According to HSEsol, wurtzite-stannite ZnCu2GeS4 [Pmn21, No. 31] (+0.8% uniaxial strain along [010]) has a computed direct gap Eg,dir of 1.743 eV. Experiment gives unstrained ZnCu2GeS4 (Pmn21) a smallest direct gap of 2.38 eV (300 K, electrolyte electroreflectance).
At the HSE06+D3 level, CIN [Pmmn] shows a computed direct gap Eg,dir of 5.447 eV.
According to HISS, orthorhombic C2H2N2S2 [Pbca, No. 61] (at 3 GPa) (remark: doubtful: the cells may differ in a second way, such as a distortion that only some of them made, so their differences needn't come from the stated change) has a computed direct gap Eg,dir of 4.136 eV.
According to evGW@r2SCAN, monoclinic ordered Mg0.5Hg0.25Zn0.25Te [Cm, No. 8] has a computed direct gap Eg,dir of 2.259 eV.
According to DD-RSH-CAM, cubic PbPtTi [F-43m, No. 216] (on the lattice of HfPtPb) has a computed direct gap Eg,dir of 1.645 eV.
According to GLLB-SC, orthorhombic HfSrO3 [Cmcm, No. 63] has a computed direct gap Eg,dir of 7.621 eV. As measured, HfSrO3 (Pnma) has a band gap of 6.1 eV (film, spectroscopic ellipsometry).
At the HISS+SOC level, monoclinic C2H4N2S2 [P21/c, No. 14] shows a computed direct gap Eg,dir of 3.645 eV and a hole effective mass mh* harmonically averaged over directions of 1.757 m₀.
According to HSE03, Cu4ZnHgSn2Se6Te2 [Cm] (-3% uniaxial strain along [010]) has a computed direct gap Eg,dir of 0.194 eV.
According to DSH+SOC, monoclinic C4H4Cl2HgN2O [P21/c, No. 14] (at 6 GPa) has a computed direct gap Eg,dir of 5.338 eV.
According to GW (G₀W₀@r2SCAN), monoclinic AgCNS (-1.5% uniaxial strain along [100]) has a computed direct gap Eg,dir of 4.148 eV.
According to HSE06+D3(BJ), rhombohedral SiP [R3m, No. 160] has a computed direct gap Eg,dir of 2.636 eV. Experiment gives SiP (Cmc21) a band gap of 1.71 eV.
At the HSE06+D3(BJ) level, monoclinic C3HBrTe3 [P21/c, No. 14] (at 4 GPa) shows a computed direct gap Eg,dir of 1.407 eV.
According to DFT (PBEsol), tetragonal GaBN2 [P-4m2, No. 115] (+1% uniaxial strain along [110]) has a computed direct gap Eg,dir of 3.431 eV.
At the HSE06+D3(BJ) level, 1T-Sc2CCl2 shows a computed direct gap Eg,dir of 2.030 eV and a hole effective mass mh* harmonically averaged over directions of 0.957 m₀.
At the HISS level, triclinic ordered Al0.5Ga0.5PTe2Se2 [P1, No. 1] (+0.5% uniaxial strain along [100]) shows a computed direct gap Eg,dir of 1.762 eV.
According to HSE06+D3(BJ), ZrPt2S2Se4 [P-3m1] has a computed direct gap Eg,dir of 0.843 eV.
At the r2SCAN+D3(BJ) level, orthorhombic C5H7Cl2N5 [Pnma, No. 62] shows a computed direct gap Eg,dir of 3.042 eV.
At the HSE06+D3(BJ) level, monoclinic C4Se6 [P21/c, No. 14] (at 4 GPa) shows a computed direct gap Eg,dir of 1.604 eV.
At the evGW@r2SCAN level, orthorhombic ordered Cs2CuP0.5Sb0.5 [Amm2, No. 38] shows a computed direct gap Eg,dir of 2.249 eV.
At the HSE06+D3(BJ) level, trigonal Zr3S5Se [P3m1, No. 156] shows a computed direct gap Eg,dir of 1.675 eV.
According to DFT (LDA), ZrS2 [R-3m] has a computed direct gap Eg,dir of 1.338 eV.
At the hybrid DFT (HSE06) level, rhombohedral ordered In0.6Al0.4P [R3m, No. 160] (-3% biaxial strain in the (11-20) plane, other dimensions held) shows a computed direct gap Eg,dir of 2.264 eV. When In0.6Al0.4P (alloy, P63mc) is measured, the band gap is 2.23 eV (nanostructure, 300 K, photoluminescence).
At the sX-LDA level, Pb2SnS3 [Pmmn] (+1% biaxial strain in the (001) plane) shows a computed direct gap Eg,dir of 0.913 eV.
At the GW (G₀W₀@HSE06) level, tetragonal SnSrNa2Se4 [I-42m, No. 121] shows a computed direct gap Eg,dir of 3.679 eV.